Calculated properties

Cd3MgS2Te2 (Pm), at the lattice parameters of MgZn3S2Te2 by mBJ => calculated band gap 2.1 eV
Ag2H6N2IBr (Pm) by HSE03 => calculated band gap 3.1 eV
AgK3Br3I (Cm) by RS-DDH => calculated band gap 5.3 eV
Mo2WSe2Te4 (P3m1) by HSE => calculated band gap 0.9 eV
rock-salt BaO, +2.4% (001) biaxial strain by r²SCAN => calculated band gap 2.2 eV; vs observed: unstrained BaO (NaCl structure, Fm-3m): band gap 3.98 eV (2 K, direct, at X)
Mn5SSe3Te (R3m), at the lattice parameters of Zn5SSe3Te by r²SCAN => calculated band gap 0.0 eV
InPt2Ti2Sb (I-42d) by B1WC => calculated band gap 1.6 eV
Ga4GeSb2Se (I-42m) by HSE => calculated band gap 0.6 eV
Al2GaN3 (I-4m2), -2% (001) biaxial strain by HSE06@PBE => calculated band gap 4.4 eV; vs observed: Al2GaN3 (alloy, P63mc): band gap 4.87 eV (film, optical transmittance and reflectance)
ScYB4 (Immm) by HSE => calculated band gap 0.0 eV
MgCdInBi (Pmmm), -0.8% uniaxial strain along [001] by DFT-LDA => calculated band gap 0.0 eV
pyrite-type SiO2 (Pa-3) by MS-PBEl => calculated band gap 4.8 eV; vs observed: SiO2 (amorphous): band gap 8.8 eV (photoconductivity threshold taken as the gap)